MgZn3S2Te2 (space group Amm2)
functional: HSE06 hybrid DFT
theoretical smallest direct gap: 1.938 eV
hole mass (harmonic mean over directions): 0.359 m_e

LiTiRuAs (space group F-43m)
functional: HSE06 hybrid DFT
theoretical smallest direct gap: 2.062 eV

Li₃BN₂ (space group P4₂/mnm, No. 136), at 10 GPa
functional: DD-RSH-CAM
theoretical smallest direct gap: 6.316 eV

In₃PAs₂ (space group Cmc2₁, No. 36)
functional: B3LYP
theoretical smallest direct gap: 1.025 eV
lab value: In3PAs2 (alloy, F-43m): band gap = 0.7 eV (0 K, transmission edge and photoluminescence)

ordered Ga₀.₄Al₀.₆P₀.₆Sb₀.₄ (space group R3m, No. 160)
functional: B3LYP
theoretical smallest direct gap: 0.908 eV

Mg₄Zn₂S₃Se₃ (space group P3m1, No. 156)
functional: HSE06 hybrid DFT
theoretical smallest direct gap: 3.200 eV

Si₆CSn₂Ge₃ (space group C2, No. 5), -0.8% biaxial strain in the (001) plane
functional: HSE06 hybrid DFT
theoretical smallest direct gap: 0.487 eV

ZrSn₃S₅Se₃ (space group R3m, No. 160)
functional: HSE06 hybrid DFT
theoretical smallest direct gap: 1.069 eV
hole mass (harmonic mean over directions): 0.541 m_e

Sc₂S₂Te (space group Immm, No. 71), +3% biaxial strain in the (100) plane
functional: evGW0@PBEsol
theoretical smallest direct gap: 2.746 eV

TiSnPtS₆ (space group R3, No. 146), +2.4% biaxial strain in the (0001) plane, other dimensions held
functional: HSE06+D3(BJ)
theoretical smallest direct gap: 1.424 eV
energy relative to the unstrained cell: 12.27 meV/atom
mean in-plane stress, positive in tension: 4.030 GPa

ordered PtS₀.₅SeTe₀.₅ (space group P3m1, No. 156)
functional: r2SCAN meta-GGA
remark: doubtful: the gap is so narrow that the bands may be crossed or inverted
theoretical smallest direct gap: 0.851 eV

double perovskite Ba2ScNbO6 (space group Fm-3m)
functional: MN15
theoretical smallest direct gap: 6.052 eV

LiIrS₂ (space group P3m1, No. 156)
functional: evGW0@r²SCAN
theoretical smallest direct gap: 2.287 eV

AuAlO₂ (space group Pna2₁, No. 33)
functional: DFT-LDA
theoretical smallest direct gap: 1.942 eV

Na₂Ga₂OSe₃ (space group C2, No. 5)
functional: r²SCAN+D4
theoretical smallest direct gap: 2.575 eV

Ca₃Sr₃As₄P₂ (space group P6̄2m, No. 189)
functional: HSE06 hybrid DFT
theoretical smallest direct gap: 1.504 eV